Simulation summary

[PBEsol] (10-10) indium mononitride surface, film thickness 9.3 Å (remark: doubtful: it includes the strain energy of another functional's geometry): surface energy = 1.36 J/m²
[LDA] (001) cubic yttrium(III) nitride surface [Fm-3m], film thickness 14.5 Å: surface energy = 1.24 J/m²
[optB86b-vdW] 1T-titanium(IV) telluride: density of states within about 0.2 eV of the Fermi level = 0.501 states/eV per atom, mean Fermi velocity = 3.965 10⁵ m/s
[r²SCAN] trigonal Hf5ZrN6 [P-3m1], V_Hf^0 (site 1 of 3), 36-atom host supercell: density of states within about 0.4 eV of the Fermi level = 0.264 states/eV per atom
[LDA] monoclinic Hf3S4Se2 [C2/m], 2D sheet, 2-layer stack: theoretical smallest direct gap = 0.716 eV
[PET-OMat-S (machine-learned potential)] trigonal LiFeSSe [P3m1]: volume = 21.0 Å³ per atom
[PBE+D3(BJ)] tetragonal Be2TeSe [P-4m2]: hole mass (harmonic mean over directions) = 0.306 m_e
[PBEsol] CoNiSi4 [P4/mmm]: lattice constant a = 3.772 Å, lattice constant c = 5.334 Å
[r²SCAN] (110) full-Heusler LiIrGa2 surface, film thickness 6.4 Å: work function = 4.42 eV
[PBEsol] Hf3TiC4 [P4/mmm], (110) surface, 4.5 Å film (remark: doubtful): density of states within about 0.2 eV of the Fermi level = 0.107 states/eV per atom
[vdW-DF-C09] trigonal HfZr2CN2 [P-3m1], Hf_Zr^0, 24-atom host supercell: density of states within about 0.4 eV of the Fermi level = 0.287 states/eV per atom
[r2SCAN+D3(BJ)] monoclinic Sb4SeTe5 [P2/m], 2D sheet, 3-layer stack: ionization energy = 4.79 eV
[RPBE] (101) tetragonal dizirconium silicide surface [I4/mcm], film thickness 4.1 Å: density of states within about 0.2 eV of the Fermi level = 1.045 states/eV per atom
[WC] (100) tetragonal CaBe2Ge2 surface [P4/nmm], film thickness 5.9 Å: work function = 4.09 eV
[PBE] rhombohedral LaYAl2O6 [R32], V_Y^0, 40-atom cell, chemical potentials of the pure elements: formation energy = 11.61 eV
[PET-OMAD-S (machine-learned potential)] orthorhombic Hf3Zr2N5 [Immm]: lowest optical phonon at the zone centre (negative if imaginary) = 106.0 cm⁻¹
[PBE] In3AlP2As2 [R3m], neutral In-on-As antisite (next to 1 Al and 3 In), 32-atom cell: mean outward shift of the defect site's first shell of neighbours = 0.123 Å, largest shift of a host atom = 0.274 Å
[HSE06] (110) B1 scandium(III) nitride surface, film thickness 16.0 Å: theoretical band gap = 1.00 eV; vs expt.: bulk ScN (rock salt, Fm-3m): band gap 1.2 eV (ARPES)
[HSE03] orthorhombic scandium orthotantalate [Pnc2]: theoretical widest gap near the Fermi level = 4.903 eV, theoretical gap between filled and empty levels = 4.903 eV
[LDA] CuGa2SiN4 [P-6m2], Sb substituting for Si, 1 in 4: density of states within about 0.4 eV of the Fermi level = 0.104 states/eV per atom
[PBE] AuLiTe4 [P2/c], (010) surface, 4.4 Å film: electron affinity = 4.07 eV
[PET-MAD-S 1.6+D3(BJ) (machine-learned potential)] monoclinic HfZrCl8 [P2]: formation energy = -2.16 eV per atom
[PBEsol] Pt2Mo-type VNi2 [Immm], (001) surface, 18.8 Å film: work function = 5.01 eV
[RPBE] monoclinic In2ScGa2AlN6 [Cm]: electron effective mass = 0.21 electron masses
[LDA] Au4PbBi [I-4m2], Sn substituting for Bi, under -0.8% of biaxial strain in the (001) plane, 1 in 4 (remark: doubtful: it includes the strain energy of another functional's geometry): substitution energy = 0.15 eV
[PET-OMat-S (machine-learned potential)] monoclinic Pb4S2SeTe [C2/m]: shear modulus (Hill average) = 21.83 GPa, Young's modulus (Hill average) = 56.73 GPa, Poisson's ratio (Hill average) = 0.299, longitudinal speed of sound in a polycrystal = 3.152 km/s, transverse speed of sound in a polycrystal = 1.687 km/s, elastic Debye temperature = 181.1 K
[PBEsol] monoclinic Sc4In2Al3GaN10 [Cm] (remark: doubtful): electron effective mass = 0.39 electron masses
[PW91] (111) cubic dipotassium hexabromoplatinate surface [Fm-3m], film thickness 11.5 Å: theoretical smallest direct gap = 1.343 eV
[PBEsol] PdAu, (001) film, about 12 Å thick ({111} on the underlying cubic axes), with Ni for the outermost Pd: density of states within about 0.2 eV of the Fermi level = 1.128 states/eV per atom, spin polarisation near the Fermi level = -62.62 %, largest spin moment on one atom = 0.666 μB
[PBE] MgZnGeO4 [C2/m], N substituting for O (site 1 of 3), 12.5% N: theoretical widest gap near the Fermi level = 1.574 eV, theoretical gap between filled and empty levels = 0.000 eV
[PBEsol] orthorhombic Fe2Co2Ni [Imm2]: magnetic moment = 1.82 μB per atom
[PBE0@PBE] monoclinic ZrSn3S8 [C2/m], 2D sheet, 2-layer stack: ionization energy = 7.59 eV